DFT results

| crystal | space group | case | method | remark | ionization potential [eV] | measured |
|---|---|---|---|---|---|---|
| Bi$_{5}$S$_{6}$Sb$_{3}$Se$_{6}$ | - | 2D slab | DFT (LDA) | doubtful | 5.76 | - |
| HfO$_{4}$Ti (001) surface | P2/c, #13 | 7.7 Å thick film | hybrid DFT (HSE06) | - | 7.10 | - |
| cubic AlP (110) surface | - | 17.4 Å thick film | DFT (r2SCAN) | - | 6.00 | - |
| O$_{4}$SiSn (010) surface | Cmmm, #65 | 6.5 Å thick film | PW91 | - | 7.78 | - |
| WMoS3Te | - | sheet | DFT (PBE) | doubtful | 5.91 | - |
| SnSb2Te4 | R-3m | sheet, 2 layers | hybrid DFT (HSE06) | - | 4.86 | - |
| thortveitite-type In2Ge2O7 | C2/m | (110) surface, 5.2 Å film | DFT (r2SCAN) | - | 7.76 | - |
| tetragonal SrC2 | I4/mmm | (110) surface, 11.6 Å film | r²SCAN+D3(BJ) | - | 4.82 | - |
| In$_{2}$S$_{3}$ (0001) surface | R-3c, #167 | 8.8 Å thick film | DFT (PBE) | - | 6.78 | - |
| AlGa$_{5}$P$_{6}$ (010) surface | Cm, #8 | 5.8 Å thick film | revPBE+D3(BJ) | - | 5.47 | - |
| beta-N$_{4}$Si$_{3}$ (0001) surface | - | 5.8 Å thick film | SCAN | - | 6.45 | - |
| LiO$_{2}$Sb | P4mm, #99 | 2D slab, layer count 1 | HSE06@PBE | doubtful | 5.73 | - |
| La4N2S3 | Pnnm | (100) surface, 6.8 Å film | DFT (PBE) | doubtful: the cells may differ in a second way, such as a distortion that only some of them made, so their differences needn't come from the stated change | 4.75 | - |
| α-GeSe | - | 2D slab, layer count 1 | DFT (LDA) | - | 4.80 | GeSe (orthorhombic (GeS-type, Pnma)): ionisation energy 5.47 eV (photoemission) |
| PtSe$_{4}$Sn | P2/m, #10 | 2D slab, layer count 2 | r²SCAN+SOC | - | 5.70 | - |
| In$_{2}$NP | - | film, in (100) orientation,, thickness: approx. 8 Å, indexing: ordered cell, substitution: Sb for outermost P | DFT (PBEsol) | - | 5.07 | - |
| CaCdS2O8 | Amm2 | (010) surface, 3.5 Å film | DFT (PBEsol) | - | 7.32 | - |
| tapiolite FeO$_{6}$Ta$_{2}$ (100) surface | - | 7.2 Å thick film | hybrid DFT (HSE06) | - | 6.72 | - |
| InTe | - | 2D slab | hybrid DFT (HSE06) | - | 5.46 | - |
| Sn5ZnO6 | Pmm2 | sheet, 1 layer | PBE0@PBE | doubtful | 6.15 | - |
| chalcopyrite As$_{2}$SnZn (110) surface | I-42d, #122 | 8.3 Å thick film | DFT (PBE) | - | 4.84 | - |
| BiSbI6 | - | sheet | DFT (PBE) | - | 6.35 | - |
| Si$_{3}$Sn (100) surface | Pmn2$_{1}$, #31 | 6.0 Å layer with hydrogen surface passivation | rVV10 | - | 4.92 | - |
| anatase TiO2 | I41/amd | (100) surface, 5.7 Å film | optB88-vdW | - | 7.22 | TiO2 (anatase, I41/amd): ionisation energy 7.3 eV (valence band maximum relative to vacuum) |
| As$_{2}$BIn (11-20) surface | R3m, #160 | 3.8 Å thick film | DFT (PBEsol) | - | 5.33 | - |
| B$_{2}$Te$_{5}$ (100) surface | I4/m, #87 | 12.0 Å thick film | DFT (PBE) | - | 5.05 | - |
| P-AuBr | - | 2D slab, layer count 5 | PBE+D3(BJ) | - | 5.29 | - |
| Cl$_{2}$HfN$_{2}$Ti | Pmm2, #25 | 2D slab, layer count 2 | rev-vdW-DF2 | doubtful | 5.51 | - |
| Ge$_{3}$Si (10-10) surface | P6$_{3}$mc, #186 | 7.0 Å layer with hydrogen surface passivation | HSE06@PBE | - | 4.95 | - |
| Al$_{2}$InP$_{3}$ (100) surface | I-4m2, #119 | 7.9 Å thick film | DFT (PBEsol) | - | 5.51 | - |
| strontianite (SrCO3) | Pnma | (001) surface, 16.8 Å film | HSE06@PBE | - | 5.88 | - |
| zinc blende SeZn (110) surface | - | 17.9 Å thick film | DFT (PBE) | - | 5.63 | ionisation energy 6.82 eV ((110) face, photothreshold) |